When Ga₂Ca₅As₆ [Pbam] is calculated with r2SCAN meta-GGA, the total magnetic moment per atom is 0.00 μB/atom. We ran DFT-LDA on CdAc₂H₂ [I4/mmm] and found that its theoretical density is 8.47 g/cm3 and its N(EF) is 0.52 per eV per atom. When Ta2BSe2 [R-3m] is calculated with r2SCAN+D4, the E_f is -0.79 eV per atom. We ran r2SCAN+rVV10 on dolomite-type BaTiB₂O₆ [R-3] (remark: without LO-TO splitting) and found that its highest-frequency Γ mode without LO–TO splitting is 1239 cm-1. When Hf2S [P63/mmc] is calculated with HSE06+D3, the atomic volume is 18.6 Å3/atom. When MoO2 [I4/m] is calculated with r2SCAN meta-GGA, the total magnetic moment per atom is 0.00 μB/atom. When RhHfSi [Pnma] is calculated with DFT (PBEsol), the E_f is -1.12 eV per atom. When PmTl6In [P4/mmm] is calculated with r2SCAN meta-GGA, the E_f is -0.15 eV per atom. When HfTeI [P-1] is calculated with optB86b-vdW, the E_f is -0.76 eV per atom. We ran r2SCAN+rVV10 on NaSrP [P63/mmc] and found that its atomic volume is 24.8 Å3/atom. We ran r2SCAN+rVV10 on Pb4PdSe4 [P-43m] and found that its total magnetic moment per atom is 0.00 μB/atom. When PbCd2O4 [Pbam] is calculated with r2SCAN meta-GGA, the κL (avg., isotopically pure, 300 K, r2SCAN-BTE) is 4.89 W/m-K and the four-phonon (4ph) share of scattering among the phonons responsible for heat transport at 300 K from the Peierls–Boltzmann equation in r2SCAN is 6 %. When hexagonal close-packed Al is calculated with r2SCAN meta-GGA, the atomic volume is 16.1 Å3/atom. Measurements on Al (Fm-3m) find a volume of 16.60 Å³/atom (diffraction). When Tl₂ICl [P4/mmm] is calculated with r2SCAN+rVV10, the CBM effective mass is 0.37 m_e. When AlLi₃F₆ [R3] is calculated with DFT (PBEsol), the total magnetic moment per atom is 0.00 μB/atom. When NbKSe₂ [P6₃/mmc] is calculated with HSE06 hybrid DFT, the total magnetic moment per atom is 0.00 μB/atom.